Formula	Symmetry	Method	Volume [Å³/atom]	experimental value
V$_{3}$SiN	Cmcm	r2SCAN meta-GGA	11.2	-
OsTeS	P2$_{1}$3	r²SCAN+rVV10	18.3	-
NaZnGaF$_{6}$	Pc	r2SCAN meta-GGA	12.1	-
B2 rhodium aluminide	Pm$\bar{3}$m	GGA-PBEsol	13.1	-
BaCuN	Cmcm	r²SCAN+rVV10	21.3	BaCuN (C2/c): volume = 20.67 Å³/atom (diffraction)
potassium hexafluorophosphate	R$\bar{3}$	r2SCAN meta-GGA	12.9	KPF6 (Pa-3): volume = 14.32 Å³/atom (diffraction)
AlB2-type zirconium boride	P6/mmm	r2SCAN meta-GGA	10.3	volume = 10.18 Å³/atom (diffraction)
ScCo$_{2}$B$_{2}$C	I4/mmm	r2SCAN meta-GGA	9.9	-
AcAlN$_{2}$	P2$_{1}$/c	r²SCAN+rVV10	15.5	-
ThNi$_{2}$Ge$_{2}$	I4/mmm	r2SCAN meta-GGA	16.8	-
In$_{2}$Hf$_{4}$N$_{3}$	R3m	r2SCAN meta-GGA	15.3	-
Cu2ZrGeS4	C2/m	r2SCAN meta-GGA	19.4	-
tetragonal CoSe	P4/nmm	r2SCAN meta-GGA	19.3	CoSe (P63/mmc): volume = 15.12 Å³/atom (diffraction)
LaPoF	P6$_{3}$/mmc	r²SCAN+rVV10	25.1	-
RaAuBi	I4$_{1}$md	r²SCAN+rVV10	34.3	-
Pt$_{6}$Pb$_{2}$P	I4/mmm	GGA-PBE	18.4	-
Pt$_{2}$AuBi$_{6}$	Cm	r²SCAN+rVV10	26.3	-
ZrTiSi	I4/mmm	r²SCAN+rVV10	17.6	-
ThRuGe2	Cmcm	r2SCAN meta-GGA	19.9	-
Li$_{2}$Hf(CN$_{2}$)$_{3}$	R$\bar{3}$c	r2SCAN meta-GGA	11.5	-
Hg2SiO4	Fddd	r²SCAN+rVV10	13.8	-
Ir$_{3}$In$_{2}$GaB	Amm2	r2SCAN meta-GGA	15.9	-
CsCl-type muriate of potash	-	r²SCAN+rVV10	26.0	KCl (Fm-3m): volume = 31.15 Å³/atom (diffraction)
ordered Ga$_{1.125}$Al$_{0.875}$O$_{3}$	R3	r2SCAN meta-GGA	9.1	-
BaAuSi	Pmmm	r2SCAN meta-GGA	27.4	-
NaCaAs	P4/nmm	r²SCAN+rVV10	29.6	-
MoReP	Pnma	r2SCAN meta-GGA	14.0	-
TlYTe$_{2}$	R$\bar{3}$m	r²SCAN+rVV10	34.3	-
sinhalite (MgAlBO$_{4}$)	-	r2SCAN meta-GGA	8.3	volume = 8.66 Å³/atom (diffraction)
GdNiSb	F-43m	r2SCAN meta-GGA	21.6	-
TmIn3	Pm-3m	r2SCAN meta-GGA	23.9	volume = 22.10 Å³/atom (diffraction)
BaMgZnCl6	Pc	r²SCAN+rVV10	25.6	-